First-principles data

| compound | space group | case | experiment | functional | remark | result |
|---|---|---|---|---|---|---|
| tetragonal In3BP4 | P-4m2 | - | - | MS0 | - | hole mass (harmonic mean over directions) 0.210 m_e |
| AgSn2 | Fm-3m | +1.6% biaxial strain in the (111) plane | - | PET-OMAD-S (machine-learned potential) | - | volume 25 Å³/atom |
| orthorhombic Pb3Ge5 | Amm2 | +1.5% biaxial strain in the (010) plane | - | DFT-PBEsol | without LO-TO splitting | top optical phonon 236 cm-1 |
| rhombohedral InAl4CuO8 | R3m | - | - | HSEsol | - | elastic constant C33 412.0 GPa; elastic constant C44 80.40 GPa; Poisson's ratio (Hill average) 0.297; longitudinal speed of sound in a polycrystal 8.016 km/s; transverse speed of sound in a polycrystal 4.310 km/s; elastic Debye temperature 670.4 K |
| c-zirconium(IV) nitride | - | - | volume 10.94 Å³/atom (diffraction) | GAM | - | volume 12 Å³/atom |
| rhombohedral AlGa4As3Sb2 | R3m | -1.2% biaxial strain in the (10-10) plane | - | DFT-r2SCAN | - | energy relative to the unstrained cell 3.142 meV/atom; mean in-plane stress, positive in tension -1.702 GPa |
| orthorhombic Zn3Fe3RuOs2Ta3 | Imm2 | - | - | PET-OMat-S (machine-learned potential) | - | transverse speed of sound in a polycrystal 2.394 km/s; elastic Debye temperature 330.3 K |
| tetragonal SnNbHf2 | P4/mmm | - | - | PET-OMat-S (machine-learned potential) | - | energy of formation -0.3 eV/atom |
| rhombohedral Ca4N2HBr | R-3m | - | - | DFT-r2SCAN | - | calculated band gap 2.6 eV |
| tetragonal Au2Ru3OsSc6 | I4mm | - | - | PET-OMAD-S (machine-learned potential) | - | bulk modulus 133 GPa |
| monoclinic PtPdAs4 | P2_1/c | - | - | DFT-PBEsol | doubtful | density of states within about 0.4 eV of the Fermi level 0.146 states/eV per atom |
| SnGe | F-43m | -0.75% biaxial strain in the (110) plane | - | mBEEF | - | volume 28 Å³/atom |
| LiNbO3-type ZnTiO3 | R3c | - | - | DFT-PBEsol | without LO-TO splitting | top optical phonon 767 cm-1 |
| orthorhombic Sn2Cu5Ag | Amm2 | - | - | OFR2 | doubtful: it includes the strain energy of another functional's geometry | energy of formation 0.1 eV/atom |
| tetragonal CuNi3Fe2 | P4/mmm | - | - | DFT-r2SCAN | - | elastic constant C13 163.5 GPa; elastic constant C33 268.0 GPa; elastic constant C44 118.1 GPa; largest spin moment on one atom 2.976 μB; Poisson's ratio (Hill average) 0.323; longitudinal speed of sound in a polycrystal 5.809 km/s |
| cubic SnPtMn2 | F-43m | - | - | WC | not the ground state | density of states within about 0.2 eV of the Fermi level 1.546 states/eV per atom; mean Fermi velocity 1.937 10⁵ m/s; spin polarisation near the Fermi level -73.55 %; largest spin moment on one atom 3.711 μB |
| trigonal CaSrNI | P-3m1 | -0.5% biaxial strain in the (0001) plane | - | MACE-MPA-0+D3(BJ) (machine-learned potential) | - | volume 24 Å³/atom |
| 1T-hafnium disulphide | P-3m1 | +3.6% uniaxial strain along [1-100] | - | r2SCAN+D3(BJ) | - | energy relative to the unstrained cell 12.40 meV/atom; uniaxial stress, positive in tension 5.016 GPa |
| triclinic Tl2Au2I3Br5 | P1 | +3% biaxial strain in the (001) plane | - | rVV10 | - | lowest optical phonon at the zone centre (negative if imaginary) 22.27 cm⁻¹ |
| SrCaAl4O8 | F-43m | - | - | DFT-PBEsol | - | energy of formation -2.9 eV/atom |
| BaSrFe2S6 | Fm-3m | - | - | DFT-PBEsol | - | density 4.512 g/cm³; mean distance to the nearest neighbour 2.491 Å; lattice constant a 9.200 Å; mean distance from the S site to its 2 nearest neighbours 2.300 Å |
| triclinic Au2SbAsS4 | P1 | - | - | OFR2 | - | mean electron mass 0.40 m_e |
| cubic Ba6GeO8 | Fm-3m | - | - | PET-OMat-S+D3(BJ) (machine-learned potential) | - | lowest optical phonon at the zone centre (negative if imaginary) 18.80 cm⁻¹ |
| orthorhombic CdZnS2 | Pmc2_1 | - | - | PET-OMat-S (machine-learned potential) | - | energy of mixing from CdS and ZnS in the P63mc structure 11.89 meV/atom |